Calculated properties

| compound | space group | system | theory | remark | result | measured |
|---|---|---|---|---|---|---|
| GaSc2Y2N5 | #71 | on the lattice of Y2Sc2InN5 | HSE06 | - | mean distance to the nearest neighbour 2.290 Å; mean distance from the Ga site to its 6 nearest neighbours 2.322 Å | - |
| Sc3N2 | #166 | - | PET-OMat-S (machine-learned potential) | - | formation energy -1.58 eV per atom | - |
| CaSn2Se3 | P-3m1 | - | r2SCAN | - | hole mass (harmonic mean over directions) 0.171 m_e | - |
| PdLaAs | #194 | - | SevenNet-l3i5 (machine-learned potential) | without LO-TO splitting | highest zone-center phonon frequency 159 cm⁻¹ | - |
| MgBa2S3 | #164 | - | TASK | - | calculated band gap 3.32 eV | - |
| AlSc2In2N5 | #160 | on the lattice of Y2Sc2AlN5 | r2SCAN | without LO-TO splitting | highest zone-center phonon frequency 631 cm⁻¹ | - |
| In2MoTi3 | #123 | - | PBEsol | - | density of states within about 0.2 eV of the Fermi level 0.628 states/eV per atom; shear modulus (Hill average) 57.43 GPa; Young's modulus (Hill average) 149.6 GPa; elastic constant C11 202.7 GPa; elastic constant C12 99.96 GPa; elastic constant C13 98.13 GPa | - |
| Ti2HfC | #65 | on the lattice of HfTi2O | PBEsol | - | mean distance to the nearest neighbour 2.104 Å; mean distance from the C site to its 6 nearest neighbours 2.123 Å | - |
| B4P3N | Imm2 | +3% biaxial strain in the (010) plane | GFN1-xTB (tight binding) | - | volume 14.8 Å³ per atom | - |
| InB3AsSb3 | #156 | - | LDA | - | formation energy 0.32 eV per atom | - |
| BaO2 | Immm | - | mBEEF | - | formation energy -2.15 eV per atom | BaO2 (I4/mmm): formation enthalpy -629.7 kJ/mol (298 K) |
| ZnLiCsS2 | #119 | - | PET-OMAD-S (machine-learned potential) | - | highest zone-centre vibration of the computed cell 436.8 cm⁻¹ | - |
| Ti2In2N | R-3m | - | r2SCAN | - | resistivity from phonons at 300 K (in the basal plane) 30.43 μΩ cm; resistivity from phonons at 300 K (along c) 91.41 μΩ cm; electron-phonon coupling constant λ 1.098; electrons' mean free path at 300 K 6.338 nm | - |
| BiAgSrBa | #216 | at 6 GPa | PET-OMat-S (machine-learned potential) | - | lowest optical phonon at the zone centre (negative if imaginary) 68.54 cm⁻¹ | - |
| tantalum pentoxide | #59 | - | r2SCAN+SOC | - | volume 13.8 Å³ per atom | Ta2O5 (Pmmm): volume 12.73 Å³/atom (diffraction) |
| Hg3ZnSeTe3 | Pmm2 | - | SOGGA | - | formation energy -0.19 eV per atom | - |
| CdMg2SSe2 | Imm2 | - | PBE0-1/3 | - | volume 25.8 Å³ per atom | - |
| Sn2As2Te5 | #164 | -2% biaxial strain in the (0001) plane | r2SCAN+rVV10 | - | lattice constant a 4.143 Å; lattice constant c 17.70 Å; density 6.472 g/cm³; mean distance to the nearest neighbour 2.954 Å; shortest distance from Te to its first shell of neighbours 2.820 Å; longest distance from Te to its first shell of neighbours 3.111 Å | - |
| AgY2RbS4 | #187 | - | BEEF-vdW | - | volume 25.2 Å³ per atom | - |
| Ga3PdSr | #107 | - | PBEsol | - | elastic constant C33 117.7 GPa; elastic constant C44 34.60 GPa; Drude plasma energy (mean over directions) 5.749 eV; Drude plasma energy (in the basal plane) 6.011 eV; Drude plasma energy (along c) 5.187 eV; resistivity times mean free path, ρλ (mean over directions) 12.02 10⁻¹⁶ Ω m² | - |
| Au3Nb | #194 | - | PBEsol | - | bulk modulus 187 GPa | - |
| Mg2GeSiAs4 | #82 | - | r2SCAN | - | static dielectric constant 11.5 | - |
| NiLi2O2 | #164 | - | r2SCAN | - | formation energy -1.65 eV per atom | - |
| LaHBrI | #186 | - | r2SCAN+rVV10 | - | mean electron effective mass 1.62 electron masses | - |